Simulation summary

HSEsol run on ScNbO4 [Cmmm], +2.4% shear strain between [100] and [001] finished: computed band-gap energy = 3.50 eV; vs experiment: unstrained ScNbO4 (monoclinic wolframite-type, P2/c): band gap 4.8 eV (powder, UV-vis diffuse reflectance)
GGA-PBEsol run on hcp Ir [P63/mmc], -2% biaxial strain in the (0001) plane (remark: doubtful) finished: energy difference ΔE with respect to the unstrained lattice = 24.39 meV per atom
vdW-DF2 run on CdCu3O8SiSn [R3m, #160] (remark: doubtful: the gap is so narrow that the bands may be crossed or inverted) finished: computed band-gap energy = 0.11 eV
SCAN run on BaSiSb2 [P3m1] finished: average DOS within approximately ±0.2 eV of the Fermi level = 0.828 states/eV per atom, Fermi velocity averaged over the Fermi surface = 3.591 10⁵ m/s